Simulation summary

PBE gives Mg substituting for Cu in stannite Cu2MnSnS4 (I-42m) (25% Mg) a lattice constant a of 5.586 Å, a lattice constant c of 11.03 Å, a mean distance from the doped site to its 4 nearest neighbours of 2.462 Å and a change in volume per atom of 4.005 %.

PBE predicts that tin substituting for aluminum in tetragonal AlCu3 (P4/mmm) (sublattice concentration 1/8) has a lattice constant a of 3.746 Å, a lattice constant c of 3.673 Å, a mean distance from the doped site to its 12 nearest neighbours of 2.698 Å and a change in volume per atom of 1.976 %.

PBE+D3(BJ) gives trigonal In4Se3S (P3m1) a lattice constant a of 4.001 Å and a lattice constant c of 16.46 Å.

PBEsol gives tetragonal NbTaMgO6 (P-42_1m) a lattice constant a of 4.726 Å, a lattice constant c of 9.165 Å, a density of 6.395 g/cm³, a mean distance to the nearest neighbour of 1.988 Å and a shortest distance between two atoms of 1.964 Å.

PBE predicts that hexagonal iron germanide (P6/mmm) has a lattice constant a of 4.969 Å and a lattice constant c of 4.058 Å. In experiments on it, a = 4.998, c = 4.051 Å (single crystal, 293 K, single-crystal X-ray diffraction).

PBEsol gives nickel substituting for aluminum (site 2 of 6) in orthorhombic Al12Mo2NbTa (Pmmm) (dopant: Ni, 4.17%) a lattice constant a of 3.790 Å, a lattice constant b of 7.577 Å, a lattice constant c of 8.393 Å, a mean distance from the doped site to its 12 nearest neighbours of 2.740 Å and a change in volume per atom of -1.142 %.

PBE predicts that VWC (Pmn21) has a lattice constant a of 2.959 Å, a lattice constant b of 5.166 Å, a lattice constant c of 4.619 Å, a density of 11.61 g/cm³, a mean distance to the nearest neighbour of 2.047 Å and a shortest distance between two atoms of 2.015 Å.

PBE gives face-centered cubic rhodium a lattice constant a of 3.829 Å, a density of 12.17 g/cm³, a mean distance to the nearest neighbour of 2.708 Å and a shortest distance between two atoms of 2.708 Å. In experiments on it, a = 3.804 Å (cF4) and the density is 12.45 g/cm³ (fcc).